We ran LAK on AgAlTe2 (P3m1, trigonal) and found that its volume per atom is 28.4 Å³ per atom. Experiment gives AgAlTe2 (I-42d) a volume of 29.31 Å³/atom (diffraction).

We ran MS-B86bl on Pt4Ni (I4/m, tetragonal) and found that its near-Fermi-level density of states (DOS, window half-width ≈ 0.4 eV) is 1.319 states/eV per atom, its spin polarisation near the Fermi level is -22.43 % and its largest single-site spin moment (m_max) is 0.950 μ_B.

When LaZn5P (P4/mmm, tetragonal) (constrained to the LaPd5P lattice) is calculated with optB88-vdW, the near-Fermi-level density of states (DOS, window half-width ≈ 0.2 eV) is 0.523 states/eV per atom.

When In2PBi (P3m1, trigonal) is calculated with BEEF-vdW, the volume per atom is 33.6 Å³ per atom.